Simulation summary

rock-salt RbF was studied in DFT-PBE, where its volume equals 23.7 A^3/atom. Measurements on it find a volume of 22.43 Å³/atom (diffraction). cubic TiTe in F-43m, #216 was studied in DFT-PBEsol, where its volume equals 31.0 A^3/atom. Experiment gives TiTe (P63/mmc) a volume of 20.34 Å³/atom (diffraction). Within MACE-MPA-0 (machine-learned potential), rhombohedral TiGaO3 in R3c, #161 is found to have a heat of formation of -2.42 eV atom⁻¹. Within DFT-PBEsol, hexagonal LuPO4 in P6422, #181 is found to have a ρ_calc of 5.483 g cm⁻³, an average nearest-neighbor distance of 1.659 angstrom, a cell parameter a of 6.763 angstrom, a c-axis length of 6.191 angstrom and a smallest separation between any lutetium atom and another atom of 2.251 angstrom. As measured, LuPO4 (I41/amd) has a density of 6.5 g/cm³ (single crystal, Ce-activated). Within CHGNet 0.3.0 (machine-learned potential), orthorhombic Pt5NiSi3 in Amm2, #38 (-3% biaxial strain parallel to (001)) (remark: doubtful: it relaxed to a cell whose proportions differ from the given one's by over 8%) is found to have a volume of 14.7 A^3/atom. Within DFT-PBE, rhombohedral Li2Pd in R3m, #160 is found to have a heat of formation of -0.29 eV atom⁻¹. KCdSb in P4/nmm (+0.75% uniaxial strain along [110]) was studied in DFT-PBEsol, where its strain energy equals 0.183 meV/atom and its applied uniaxial stress (σ > 0 for tension) equals 0.254 GPa. tetragonal ordered CdS0.5Te0.5 in P-4m2, #115 was studied in DFT-PBEsol, where its Hill shear modulus equals 15.34 GPa, its E_Hill equals 41.80 GPa, its elastic constant C11 equals 78.37 GPa, its elastic constant C12 equals 30.75 GPa and its elastic constant C13 equals 44.15 GPa. hexagonal CO2 in P6222, #180 was studied in DFT-PBEsol (remark: doubtful), where its calculated E_gap equals 6.25 eV. Within EAM (force field), gamma-TiCu in P4/nmm (remark: without LO-TO splitting) is found to have a highest-frequency Γ mode without LO–TO splitting of 267 cm^-1. Within DFT-PBE, orthorhombic NbSi2C3 in Imm2, #44 is found to have a volume of 11.7 A^3/atom. Within DFT-PBE, tetragonal ordered Hf0.25Zr0.5Ti0.25O2 in I-4, #82 (+1.5% biaxial strain parallel to (110)) is found to have a strain energy of 0.843 meV/atom and a direction-averaged in-plane stress σip (positive for tension) of 0.704 GPa.